Calculated properties

Task: estimate the PET-OMat-S (machine-learned potential) result for CaHfN2 [I4_1/amd].
Answer: mean atomic volume 13 Å^3/atom

Q: What does PET-OMat-S (machine-learned potential) give for La2C2N4IBr [Pm]?
A: The shear sound speed (polycrystalline) is 2.543 km s⁻¹ and the Debye characteristic temperature from elastic data is 321.7 K.

Task: estimate the PBEsol result for KBa2SbO5 [Immm].
Answer: bulk elastic modulus 82 GPa

Q: What does HSE06 give for LiCu2Rh3S6 [R-3]?
A: The calculated band-gap energy is 1.3 eV.

Task: estimate the r²SCAN result for CaScCo2Pb2 [P-3m1].
Answer: frequency of the lowest Γ-point optical mode (negative values denote imaginary frequencies) 79.71 1/cm

Task: estimate the HSE06 result for CuAgIn [Cc].
Answer: mean atomic volume 18 Å^3/atom

Q: What does WC give for TaIrAl [P-62m]?
A: The calculated band-gap energy is 0.0 eV.

Task: estimate the PBEsol result for MgPbSn4Se6 [P2/m] (+1.2% [001]/[010] shear strain) (remark: without LO-TO splitting).
Answer: highest Γ-point phonon frequency 195 1/cm

Task: estimate the r²SCAN result for KBe2BO3F2 [R32].
Answer: lattice parameter a 4.425 Å, c lattice constant 18.53 Å, density ρ 2.439 g/cm3, ⟨dNN⟩ 1.589 Å, minimum distance from F to its nearest neighbors 1.521 Å and distance from F to its farthest first-shell neighbor 1.521 Å
Measurements on KBe2BO3F2 (R32) find a = 4.429 Å (R32 layered structure, 300 K, synchrotron powder XRD) and a density of 2.4 g/cm³ (single crystal).

Task: estimate the r²SCAN result for TaCo2As2 [P-3m1].
Answer: density ρ 10.17 g/cm3, ⟨dNN⟩ 2.336 Å, lattice parameter a 3.782 Å, c lattice constant 5.916 Å and mean bond length between the As site and its 4 nearest neighbours 2.264 Å

Task: estimate the TASK result for LaAgCdP2 [P3m1].
Answer: reciprocal of the direction-averaged inverse hole effective mass 0.309 m0

Q: What does r²SCAN give for W (tungsten) [Pm-3n] ((001) plane strained biaxially by +1.5%)?
A: The mean atomic volume is 16 Å^3/atom.
As measured, unstrained W (Pm-3n) has a volume of 16.42 Å³/atom (diffraction).

Q: What does r²SCAN give for In4AlAs4Sb [R3m]?
A: The frequency of the lowest Γ-point optical mode (negative values denote imaginary frequencies) is 32.25 1/cm.

Task: estimate the PET-OMat-S (machine-learned potential) result for Sn3SiO8 [R-3].
Answer: frequency of the lowest Γ-point optical mode (negative values denote imaginary frequencies) 92.66 1/cm, mean κ_lat (T = 300 K) 5.523 W m-1 K-1, lattice thermal conductivity perpendicular to the c axis at 300 K 5.124 W m-1 K-1, c-axis phonon thermal conductivity κph at T = 300 K 6.320 W m-1 K-1 and κl,avg (300 K, no isotope scattering) 5.607 W m-1 K-1

Task: estimate the LDA result for ZnIn2SeS3 [Cm].
Answer: calculated lowest direct band-gap energy E_dir 1.082 eV

Task: estimate the PET-OMat-S (machine-learned potential) result for Cu2CdSiS2Te2 [C2].
Answer: mean atomic volume 24 Å^3/atom